Computed values

CuAu-ordered GaInP2 in P-4m2, at 1.5 GPa | r2SCAN meta-GGA | volume: 22 Å³/atom
chalcopyrite AgGaSe2, -3.6% biaxial strain in the (001) plane | DFT (PBEsol) | volume: 24 Å³/atom; vs observed: unstrained AgGaSe2 (I-42d): volume = 24.26 Å³/atom (diffraction)